Computed values

PET-OMat-S (machine-learned potential) predicts that hexagonal TaRuSi in P-6m2 has a C44 of 55.91 GPa, a frequency of the highest optical mode at Γ in the computed cell of 361.7 1/cm, a Poisson's ratio (Voigt–Reuss–Hill average) of 0.352, a polycrystalline longitudinal sound velocity of 5.282 km/s, a transverse elastic wave velocity in the polycrystal of 2.523 km/s and an elastic Debye temperature θ_D of 342.9 K. In the lab, TaRuSi (orthorhombic TiFeSi type, Ima2) shows a Debye temperature of 296 K (ceramic, calorimetric, low-temperature specific heat).
Stillinger-Weber (force field) predicts that rhombohedral HgCdSSe in R3m has a C44 of 24.92 GPa, a frequency of the highest optical mode at Γ in the computed cell of 361.9 1/cm, a Poisson's ratio (Voigt–Reuss–Hill average) of 0.294, a polycrystalline longitudinal sound velocity of 3.784 km/s, a transverse elastic wave velocity in the polycrystal of 2.043 km/s and an elastic Debye temperature θ_D of 228.1 K.
PET-OMat-S (machine-learned potential) predicts that trigonal PdAuNiSn2 in P3m1 has a C44 of 16.27 GPa, a Poisson's ratio (Voigt–Reuss–Hill average) of 0.423, a polycrystalline longitudinal sound velocity of 3.426 km/s, a transverse elastic wave velocity in the polycrystal of 1.253 km/s and an elastic Debye temperature θ_D of 159.0 K.
vdW-DF predicts that tetragonal HfBiSb in P4/nmm (superlattice with 1/1 periodicity) has a C44 of 15.32 GPa, a frequency of the highest optical mode at Γ in the computed cell of 142.6 1/cm, a Poisson's ratio (Voigt–Reuss–Hill average) of 0.335, a polycrystalline longitudinal sound velocity of 3.217 km/s, a transverse elastic wave velocity in the polycrystal of 1.604 km/s and an elastic Debye temperature θ_D of 176.6 K.
PET-OMat-S (machine-learned potential) predicts that rhombohedral ScZrP2 in R-3m has a C44 of 90.85 GPa, a Poisson's ratio (Voigt–Reuss–Hill average) of 0.254, a polycrystalline longitudinal sound velocity of 6.789 km/s, a transverse elastic wave velocity in the polycrystal of 3.899 km/s and an elastic Debye temperature θ_D of 486.9 K.
PET-OMat-S (machine-learned potential) predicts that tetragonal HfTiInGa in P4mm has a C44 of 71.98 GPa, a frequency of the highest optical mode at Γ in the computed cell of 234.2 1/cm, a Poisson's ratio (Voigt–Reuss–Hill average) of 0.283, a polycrystalline longitudinal sound velocity of 4.309 km/s, a transverse elastic wave velocity in the polycrystal of 2.372 km/s and an elastic Debye temperature θ_D of 295.8 K.
PET-OMat-S (machine-learned potential) predicts that HfNiGe in P-6m2 has a C44 of 86.46 GPa, a frequency of the highest optical mode at Γ in the computed cell of 278.9 1/cm, a Poisson's ratio (Voigt–Reuss–Hill average) of 0.295, a polycrystalline longitudinal sound velocity of 4.676 km/s, a transverse elastic wave velocity in the polycrystal of 2.520 km/s and an elastic Debye temperature θ_D of 335.8 K.
HSE06 predicts that wurtzite cadmium sulphide in P63mc has a C44 of 16.36 GPa, a Poisson's ratio (Voigt–Reuss–Hill average) of 0.359, a polycrystalline longitudinal sound velocity of 4.249 km/s, a transverse elastic wave velocity in the polycrystal of 1.994 km/s and an elastic Debye temperature θ_D of 226.9 K. Experiment gives it a C44 of 14.7 GPa (hexagonal, single crystal, 293 K, ultrasonic), a Poisson's ratio of 0.38, a longitudinal speed of sound of 4.5 km/s (300 K), a transverse speed of sound of 1.84 km/s (wurtzite) and a Debye temperature of 215 K (wurtzite, calorimetric, low-temperature limit).
PET-MAD-S 1.6 (machine-learned potential) predicts that tetragonal Cd4Ag in I4/m has a C44 of 9.64 GPa, a frequency of the highest optical mode at Γ in the computed cell of 126.4 1/cm, a Poisson's ratio (Voigt–Reuss–Hill average) of 0.417, a polycrystalline longitudinal sound velocity of 2.933 km/s, a transverse elastic wave velocity in the polycrystal of 1.107 km/s and an elastic Debye temperature θ_D of 137.4 K.
HSE06 predicts that wurtzite CdSe in P63mc has a C44 of 13.99 GPa, a Poisson's ratio (Voigt–Reuss–Hill average) of 0.356, a polycrystalline longitudinal sound velocity of 3.633 km/s, a transverse elastic wave velocity in the polycrystal of 1.715 km/s and an elastic Debye temperature θ_D of 187.0 K. Measurements on CdSe (P63mc) find a C44 of 13.4 GPa (hexagonal, single crystal, 298 K), a Poisson's ratio of 0.37, a longitudinal speed of sound of 3.68 km/s (polycrystal, 295 K, ultrasonic pulse-echo), a transverse speed of sound of 1540 m/s (hexagonal, class 6mm, piezoelectrically stiffened shear mode v4D) and a Debye temperature of 181 K.
PBEsol predicts that rhombohedral Ag2AlGaO4 in R-3m (superlattice with 1/1 periodicity) has a C44 of 18.17 GPa and a Poisson's ratio (Voigt–Reuss–Hill average) of 0.346.
PBEsol predicts that Bi2O3 in P-3m1 has a C44 of 51.19 GPa, a Poisson's ratio (Voigt–Reuss–Hill average) of 0.371, a polycrystalline longitudinal sound velocity of 4.129 km/s, a transverse elastic wave velocity in the polycrystal of 1.869 km/s and an elastic Debye temperature θ_D of 253.5 K. When Bi2O3 (α, P21/c) is measured, the Debye temperature is 316 K.